DFT results

We ran PET-MAD-S 1.6+D3(BJ) (machine-learned potential) on Al3PSb2 (I-4m2) and found that its mean lattice thermal conductivity at 300 K is 29.72 W/(m K), its lattice thermal conductivity across the c axis at 300 K is 32.43 W/(m K) and its mean lattice thermal conductivity at 300 K with a single isotope of each element is 30.27 W/(m K).
We ran PBEsol on rock salt magnesium sulphide (Fm3̄m) and found that its mean lattice thermal conductivity at 300 K is 18.70 W/(m K) and its mean lattice thermal conductivity at 300 K with a single isotope of each element is 19.72 W/(m K).
Experiment gives BP (F-43m) a thermal conductivity of 540 W/(m K). We ran PET-MAD-S 1.6 (machine-learned potential) on zinc blende boron monophosphide (F4̄3m) and found that its mean lattice thermal conductivity at 300 K is 452.8 W/(m K) and its mean lattice thermal conductivity at 300 K with a single isotope of each element is 498.9 W/(m K).
We ran PET-OMAD-S (machine-learned potential) on pyrite-type MgSe₂ (Pa3̄) and found that its mean lattice thermal conductivity at 300 K is 5.279 W/(m K) and its mean lattice thermal conductivity at 300 K with a single isotope of each element is 5.648 W/(m K).
When C (diamond, Fd-3m) at ambient pressure is measured, the thermal conductivity is 2000 W/(m K) (293 K). When carbon (C) (Fd3̄m) (pressurized to 16 GPa) is calculated with PET-OMat-S (machine-learned potential), the mean lattice thermal conductivity at 300 K is 2583 W/(m K) and the mean lattice thermal conductivity at 300 K with a single isotope of each element is 3578 W/(m K).
When Ba2ZnWO6 (Fm-3m) is calculated with PET-OMat-S (machine-learned potential), the mean lattice thermal conductivity at 300 K is 3.279 W/(m K) and the mean lattice thermal conductivity at 300 K with a single isotope of each element is 3.298 W/(m K).
When unstrained GaAs (F-43m) is measured, the thermal conductivity is 46 W/(m K) (high resistivity). When zinc-blende GaAs (F-43m) (+2.25% shear strain between [110] and [001]) is calculated with PET-MAD-S 1.6 (machine-learned potential), the mean lattice thermal conductivity at 300 K is 37.46 W/(m K) and the mean lattice thermal conductivity at 300 K with a single isotope of each element is 38.32 W/(m K).
When MoMgN₂ (P6₃/mmc) ((0001) plane strained biaxially by +2%) is calculated with PET-MAD-S 1.6 (machine-learned potential), the mean lattice thermal conductivity at 300 K is 39.40 W/(m K), the lattice thermal conductivity across the c axis at 300 K is 47.15 W/(m K), the lattice thermal conductivity along the c axis at 300 K is 23.89 W/(m K) and the mean lattice thermal conductivity at 300 K with a single isotope of each element is 47.72 W/(m K).
In experiments on Si (diamond cubic, Fd-3m) at ambient pressure, the thermal conductivity is 150 W/(m K) (300 K). When diamond cubic Si (Fd-3m) (at 3 GPa) is calculated with PET-MAD-S 1.6 (machine-learned potential), the mean lattice thermal conductivity at 300 K is 167.0 W/(m K) and the mean lattice thermal conductivity at 300 K with a single isotope of each element is 176.9 W/(m K).
When antifluorite Li2Se (Fm-3m) (at 8 GPa) is calculated with PET-OMat-S+D3(BJ) (machine-learned potential), the mean lattice thermal conductivity at 300 K is 32.79 W/(m K) and the mean lattice thermal conductivity at 300 K with a single isotope of each element is 40.90 W/(m K).
As measured, ZnS (F-43m) has a thermal conductivity of 0.27 W/(cm K) (cubic, 300 K). When sphalerite (zinc(II) sulfide) is calculated with PBEsol (remark: doubtful), the mean lattice thermal conductivity at 300 K is 40.69 W/(m K) and the mean lattice thermal conductivity at 300 K with a single isotope of each element is 47.51 W/(m K).
We ran PET-OMAD-S (machine-learned potential) on AlBN₂ (R3m) (under uniaxial strain of -0.5% in the [0001] direction) and found that its mean lattice thermal conductivity at 300 K is 34.27 W/(m K), its lattice thermal conductivity across the c axis at 300 K is 30.69 W/(m K), its lattice thermal conductivity along the c axis at 300 K is 41.44 W/(m K) and its mean lattice thermal conductivity at 300 K with a single isotope of each element is 34.68 W/(m K).
Experiment gives unstrained CaF2 (Fm-3m) a thermal conductivity of 9.71 W/(m K) (298 K) and a thermal conductivity of 9.7 W/(m K). When CaF2 (Fm-3m) (-1.5% biaxial strain in the (001) plane) is calculated with PET-OMat-S (machine-learned potential), the mean lattice thermal conductivity at 300 K is 8.497 W/(m K), the lattice thermal conductivity across the c axis at 300 K is 8.227 W/(m K), the lattice thermal conductivity along the c axis at 300 K is 9.038 W/(m K) and the mean lattice thermal conductivity at 300 K with a single isotope of each element is 8.536 W/(m K).
When unstrained SnO2 (P42/mnm) is measured, the thermal conductivity is 0.311 W/(cm K) (ceramic, 315 K, 98 wt% SnO2, bulk density 6.5 g/cm3) and the thermal conductivity is 98 W/(m K) (along c, 300 K). When unstrained SnO2 (rutile, P42/mnm) is measured, the thermal conductivity is 55 W/(m K) (in the basal plane). We ran PET-MAD-S 1.6 (machine-learned potential) on rutile SnO2 (P42/mnm) (-1.5% biaxial strain in the (001) plane) and found that its mean lattice thermal conductivity at 300 K is 43.09 W/(m K), its lattice thermal conductivity across the c axis at 300 K is 37.40 W/(m K), its lattice thermal conductivity along the c axis at 300 K is 54.49 W/(m K) and its mean lattice thermal conductivity at 300 K with a single isotope of each element is 45.56 W/(m K).